First-principles data

According to DFT-PBEsol, YMoN2 (space group Pnma, no. 62) has a magnetic moment per atom of 0.0 Bohr magnetons per atom.
At the DFT (r2SCAN) level, the Ti4Ni4Ge7 (100) surface (space group I4/mmm, no. 139) (NM calculation) shows a workfunction of 4.8 eV.
At the DFT (r2SCAN) level, Mg4Cu (space group P4/mbm, no. 127) shows a ΔHf of 0.0 eV/atom.
At the DFT (r2SCAN) level, BaSr2MgSi2O8 (space group P-3m1) shows a mass per unit volume of 4.71 g cm⁻³, an energy relative to competing phases of -16 meV atom⁻¹ and an E_coh of 6.08 eV/atom.
According to DFT (r2SCAN), Ni13Pt2 (space group P-1, no. 2) has a K0 of 203 GPa.
According to DFT (r2SCAN), YPdAl (space group Pnma, no. 62) has a ΔHf of -0.9 eV/atom.
According to DFT (r2SCAN), the (110) surface of Sc5Ir4Si10 (space group P4/mbm) has a workfunction of 3.8 eV.
At the hybrid DFT (HSE06) level, Cd2P2O7 (space group P-1, no. 2) shows a calculated direct band gap of 5.13 eV.
At the DFT (r2SCAN) level, AlGeO3 (space group P-31m, no. 162) shows an optical dielectric constant calculated with r2SCAN of 3.30.
According to DFT (r2SCAN), Sc5Mo2 (space group C2/m) has a mass per unit volume of 4.75 g cm⁻³, an energy relative to competing phases of 195 meV atom⁻¹, an E_coh of 4.29 eV/atom and a DOS(EF) of 0.80 per eV per atom.
According to G0W0 with spin-orbit coupling, MgHgTe2 (space group P-4m2, no. 115) has a calculated band gap of 1.5 eV.
According to DFT (r2SCAN), the MgCu5 (100) surface (space group F-43m, no. 216) has an E_surf of 1.4 J/m2.
According to DFT-PBEsol, the Sr3MgZr4(AsO4)8 (100) surface (space group Cm, no. 8) has an E_surf of 0.5 J/m2.
At the DFT (r2SCAN) level, LuAgSb2 (space group P4/nmm) shows a ΔHf of -0.6 eV/atom.
According to r²SCAN+rVV10, In4AsTe3 (space group I4/mmm, no. 139) has an atomic volume of 28 Å^3/atom.
At the DFT (r2SCAN) level, LiNiO2 (space group C2/m, no. 12) shows an atomic volume of 8 Å^3/atom.
According to a Pourbaix diagram (r²SCAN, with tabulated energies of ions and oxides), Hf6PtAl2 (space group P-62m, no. 189) (pH: 7) has an aqueous decomposition free energy ΔG_pbx at 1.23 V and pH 7 of 8.94 eV/atom, a fraction of non-O, non-H atoms dissolved or released as gas at pH 7 and 1.23 V of 0.00 % and a volume of O-bearing solid corrosion products normalized to the volume of material consumed (pH 7, 1.23 V) of 1.8.
According to r²SCAN+rVV10, the CaHg2 (10-11) surface (space group P6/mmm, no. 191) has a workfunction of 3.4 eV.
At the DFT (r2SCAN) level, Ti6NiC4 (space group C2/m) shows a shear modulus of elasticity of 82 GPa and an E-modulus of 209 GPa.
According to DFT (r2SCAN), the ZrTiZn2 (114) surface (space group P4/mmm, no. 123) has a workfunction of 3.9 eV.
According to DFT (r2SCAN), NaCaPd2Si (space group C2, no. 5) has a magnetic moment per atom of 0.0 Bohr magnetons per atom.
At the DFT (r2SCAN) level, the HfTiSb (210) surface (space group Pnma, no. 62) (remark: on (210), with the saddle 0.54 eV below the gas) shows a r²SCAN barrier height Eb for dissociative chemisorption of gaseous H2O of 0.00 eV.
According to DFT-PBEsol, the UZrC2 (10-14) surface (space group R-3m, no. 166) has a workfunction of 2.7 eV.
According to DFT (r2SCAN), Cd2Ge2AsP3 (space group C2, no. 5) has a lightest principal electron mass of 0.08 mₑ, a heaviest principal electron mass of 0.10 mₑ, a vertical energy gap from the conduction band edge to the next band up of 0.65 eV, a minimum energy separation to the next conduction band for states near the CBM of 0.57 eV, an energy separation between the CBM and the opposite-spin conduction band edge of 0.00 eV and a hole effective mass in the lightest direction of 0.17 mₑ.